Calculated properties

Formula, Symmetry, Case, Theory, Result, expt.
ordered Zr₀.₅Ti₀.₅N, R-3m, -, MACE-MPA-0 (machine-learned potential), volume 10.9 Å³/atom, -
α-lithium aluminate, -, "(11-20) surface, 8.5 Å thick film", PBEsol+D3(BJ), electron affinity 2.37 eV, -
ordered Mg₀.₅Zn₀.₅Se, P3m1, "(11-20) surface, 8.2 Å thick film", HSE06@PBE, electron affinity 3.32 eV, -
ordered Ge₀.₅Si₀.₅C, R3m, "Ge_C× (next to 1 Ge and 3 Si), 28-atom supercell, referenced to the pure elements", DFT-PBEsol, formation energy 3.01 eV, -
ordered SnS₁.₇₅Se₀.₂₅, Pm, "V_S× (site 7 of 7), supercell of 24 atoms", PBE+D3(BJ), calculated widest gap near the Fermi level 0.428 eV; calculated gap between filled and empty levels 0.428 eV, -
diamond-cubic Ge, Fd-3m, -, DFT-PBEsol, volume 23.0 Å³/atom, volume 22.63 Å³/atom (diffraction)
Mg2Zn3O5, C2/m, "(100) surface, 3.4 Å film", rigid-ion Morse (force field), surface energy 1.27 J/m2, -
Si₅C, Imm2, "Cᵢ×, supercell of 30 atoms", DFT-PBEsol, largest shift of a host atom 0.680 Å, -